crystal, space group, system, method, remark, theoretical band gap [eV], measured
Nd2CdHg, P4/mmm, 1 + 1 superlattice, HISS, -, 0.00, -
GeSb2Se4, -, "sheet, two layers, parallel, Se over a deeper Se", HSE06, -, 0.00, -
Cu2AlGaTe4, Pc, 2 + 2 superlattice, HSEsol, -, 1.44, "Cu2AlGaTe4 (alloy, I-42d): band gap = 1.42 eV (nanostructure)"
Be4IrAl, F-43m, -, LMBJ, -, 0.74, -
TiMgGa, P63/mmc, -, HSEsol, -, 0.00, -
Li2WS3, R-3c, -, HSE06, -, 0.00, -
Zr2Cu2SiGeP2, P21/m, superlattice period 2 + 2, r2SCAN, -, 0.00, -
Mn2AlIn, P4/mmm, -, HSE06, -, 0.00, -
BeCu2SiSe2S2, Amm2, superlattice period 3 + 3, r2SCAN, "doubtful: the cells may differ in a second way, such as a distortion that only some of them made, so their differences needn't come from the stated change", 0.00, -
HfTiC, R3m, superlattice period 1 + 1, MS-PBEl, -, 0.00, -
LaNbVSi2C, P4/mmm, superlattice period 1 + 1, PBEsol+DMFT, -, 0.00, -
LaYCd6, P4/mmm, superlattice period 1 + 1, HISS, -, 0.00, -
NbMoSe4, R3m, superlattice period 1 + 1, LDA, -, 0.00, -
BaSrCa4SeTe5, C2/m, superlattice period 2 + 2, LDA, -, 1.42, -
ScRh2NiC, P4/mmm, -, OFR2, -, 0.00, -
Nb6InSn, Pm-3, superlattice period 1 + 1, PBEsol+DMFT, -, 0.00, -
NiAu2Zn, P4/mmm, -, LDA, -, 0.00, -
NbNi, P4/mmm, -, LDA, -, 0.00, -
Pt3PdCoNiGe6, Pm, -, LDA, -, 0.00, -
copper(I) tetrabromoaluminate (CuAlBr4), I-4, -, evGW0@r²SCAN, -, 4.67, "CuAlBr4 (P-42c): optical gap = 4.39 eV (powder, diffuse reflectance onset)"
SnPbO2, P4mm, superlattice period 1 + 1, HSE06+D3(BJ), -, 1.08, -
NbRu3, P63/mmc, -, HISS+SOC, -, 0.00, "NbRu3 (phase not stated): band gap = 0 eV (a metal, no gap)"
α-PbO2-type SnO2, Pbcn, -, HSE06, -, 3.09, "SnO2 (Pbcn): band gap = 3.74 eV (film, optical transmission)"
RhAuIn4, P4/mmm, -, HSE06, -, 0.00, -
CrWB8, Pmn21, 2 + 2 superlattice, HSE06, -, 0.00, -
Nb2NiPt, P2/m, 2 + 2 superlattice, PBEsol, -, 0.00, -
ReMoB2, P2/c, superlattice period 2 + 2, r2SCAN, -, 0.00, -
AuIn4Sb, R-3m, -, rev-vdW-DF2, -, 0.00, -
zirconium digermanide (ZrGe2), Cmcm, -, r2SCAN, -, 0.00, "band gap = 0 eV (oC12 (ZrSi2), a metal, no gap)"
MgZrCo2Ni2, Imm2, superlattice period 1 + 1, HISS, -, 0.00, -
K2Al2SeS3, Cm, -, r2SCAN, -, 2.48, -
Os8AlGa, P4/n, superlattice period 2 + 2, optPBE-vdW, -, 0.00, -